Computed values

formula & symmetry & system & theory & remark & result & expt. \\
\hline
Sr₃CuFe₂O₆ & No. 123 & +2.25% axial strain along [100] at fixed cross-section & PBE & - & electronic density of states near the Fermi level (within about 0.4 eV) 0.373 states/eV per atom; spin polarization ratio near the Fermi energy -59.80 %; maximum local spin moment 3.070 μ_B; elastic strain energy 4.507 meV atom⁻¹; uniaxial stress (+ tensile, − compressive) 4.587 GPa & - \\
Sc₂TaNbN₄ & No. 156 & pressure: 2.5 GPa & LDA & - & electronic density of states near the Fermi level (within about 0.4 eV) 0.123 states/eV per atom & - \\
ZrW₅N₆ & No. 12 & - & PBE & - & electronic density of states near the Fermi level (within about 0.4 eV) 0.426 states/eV per atom & - \\
Zr4CN & P2/c & - & LDA & - & electronic density of states near the Fermi level (within about 0.4 eV) 0.565 states/eV per atom & - \\
HfPb₅C₃Ge₃ & No. 156 & pressure: 8 GPa & r²SCAN+rVV10 & - & electronic density of states near the Fermi level (within about 0.4 eV) 0.383 states/eV per atom & - \\
CoNi₄Si₁₀ & No. 71 & - & LDA & - & electronic density of states near the Fermi level (within about 0.4 eV) 0.238 states/eV per atom & - \\
WTiAl₁₀ & No. 149 & - & PBE & doubtful & electronic density of states near the Fermi level (within about 0.4 eV) 0.468 states/eV per atom & - \\
TiNbCo2Si2 & P21/m & - & PBEsol & - & electronic density of states near the Fermi level (within about 0.4 eV) 0.680 states/eV per atom & - \\
HfW3Mo2N6 & C2/m & at 6 GPa & SCAN & - & electronic density of states near the Fermi level (within about 0.4 eV) 0.348 states/eV per atom & - \\
W4GaSe8 & F-43m & - & PBE & doubtful: the average over energy may be far from the value at the Fermi level itself, and can even change the other way & electronic density of states near the Fermi level (within about 0.4 eV) 0.389 states/eV per atom & - \\
HfZr₂NbO₈ & No. 25 & -3% [100] uniaxial strain & PBE & doubtful & electronic density of states near the Fermi level (within about 0.4 eV) 0.263 states/eV per atom & - \\
MnFe₂CoB₂ & No. 35 & - & r2SCAN & - & electronic density of states near the Fermi level (within about 0.4 eV) 0.546 states/eV per atom; spin polarization ratio near the Fermi energy -27.13 %; maximum local spin moment 2.838 μ_B & - \\
TaNbN2 & P3m1 & - & PBE & - & electronic density of states near the Fermi level (within about 0.4 eV) 0.438 states/eV per atom & - \\
MnTe (manganese telluride) & No. 63 & +2.4% axial strain along [010] at fixed cross-section & rev-vdW-DF2 & - & electronic density of states near the Fermi level (within about 0.4 eV) 0.693 states/eV per atom; maximum local spin moment 3.519 μ_B & unstrained MnTe (hexagonal NiAs type, P63/mmc): ordered moment = 4.8 μB (for Mn, neutron diffraction) \\
SnTeClI & No. 8 & - & r2SCAN & - & electronic density of states near the Fermi level (within about 0.4 eV) 0.182 states/eV per atom & - \\
La₂NiIn₅Ga₅ & No. 119 & (001) in-plane biaxial strain of -1.6% & PBE & - & electronic density of states near the Fermi level (within about 0.4 eV) 0.401 states/eV per atom; elastic strain energy 4.374 meV atom⁻¹; mean biaxial stress (tension positive) -1.621 GPa & - \\
Pd₂NI & No. 77 & - & r2SCAN & - & electronic density of states near the Fermi level (within about 0.4 eV) 0.668 states/eV per atom & - \\
magnetite (Fe3O4) & Fd-3m & +2.4% biaxial strain in the (001) plane & PBE & not the ground state; doubtful & electronic density of states near the Fermi level (within about 0.4 eV) 0.956 states/eV per atom; spin polarization ratio near the Fermi energy -34.82 % & - \\
YSc₄AlN₆ & No. 99 & (001) in-plane biaxial strain of +2% & PBEsol & doubtful: the average over energy may be far from the value at the Fermi level itself, and can even change the other way & electronic density of states near the Fermi level (within about 0.4 eV) 0.033 states/eV per atom & - \\
LaYRh₆Sn₄ & No. 191 & - & r2SCAN & doubtful & electronic density of states near the Fermi level (within about 0.4 eV) 0.337 states/eV per atom & - \\
WVS2Se2 & P-3m1 & on the lattice of WMoS2Se2 & PBE+D3(BJ) & - & electronic density of states near the Fermi level (within about 0.4 eV) 0.248 states/eV per atom; spin polarization ratio near the Fermi energy -13.77 %; maximum local spin moment 0.796 μ_B & - \\
fluorite-type tin dioxide & No. 225 & - & PBEsol & doubtful & electronic density of states near the Fermi level (within about 0.4 eV) 0.024 states/eV per atom & - \\
ZrWB₄ & No. 187 & - & PBE & - & electronic density of states near the Fermi level (within about 0.4 eV) 0.192 states/eV per atom & - \\
ZrPbSi2Ge4 & Pm & - & LDA & - & electronic density of states near the Fermi level (within about 0.4 eV) 0.403 states/eV per atom & - \\